Simulation summary

With SOGGA, we obtain for Hf2NbVN4 (space group Cm) a V/N of 10.5 Å³ per atom.

Calculations on Y₂AsSb (space group P6₃/mmc) with DFT (PBEsol) yield a V/N of 26.4 Å³ per atom.

Calculations on KRbNbBr2I4 (space group C2) with PET-OMAD-S (machine-learned potential) yield a V/N of 36.0 Å³ per atom.

With PET-OMat-S (machine-learned potential), we obtain for GaAl₂Fe₉ (space group Immm) a V/N of 11.8 Å³ per atom.

With PET-OMat-S (machine-learned potential), we obtain for Al₆NiRhCo₄ (space group Imm2) a V/N of 12.0 Å³ per atom.

Calculations on PbNb₈ (space group I4/mmm) with r2SCAN+rVV10 yield a V/N of 18.6 Å³ per atom.

With r2SCAN meta-GGA, we obtain for CsKMg2As2 (space group P4mm) a V/N of 29.5 Å³ per atom.

With MACE-MPA-0 (machine-learned potential), we obtain for CuAcOSe (space group P4/nmm) a V/N of 19.8 Å³ per atom.

Experiment gives VTe2 (C2/m) a volume of 24.47 Å³/atom (diffraction). With r2SCAN+D3(BJ), we obtain for VTe₂ (space group R3m) a V/N of 25.8 Å³ per atom.

Calculations on In₂AgSc₃ (space group P4/mmm) with PET-MAD-S 1.6 (machine-learned potential) yield a V/N of 21.6 Å³ per atom.

With DFT (PBEsol), we obtain for Pb₄MgSe₅ (space group C2/m) a V/N of 26.8 Å³ per atom.

With SevenNet-0 (machine-learned potential), we obtain for Al₁₂RuFe₃ (space group Amm2) a V/N of 16.2 Å³ per atom.

Calculations on Co₆Ta₂B (space group Fm-3m) with DFT (PBEsol) yield a V/N of 10.9 Å³ per atom.

Calculations on Pt₅PdFe₂V (space group Fmm2) with r2SCAN meta-GGA (remark: doubtful) yield a V/N of 14.4 Å³ per atom.

Calculations on Au₂Pd₂Mo (space group P-3m1) with PET-OMat-S (machine-learned potential) yield a V/N of 16.4 Å³ per atom.

With r2SCAN+D3(BJ)-ATM, we obtain for GaInSSe (space group P3m1) a V/N of 25.6 Å³ per atom.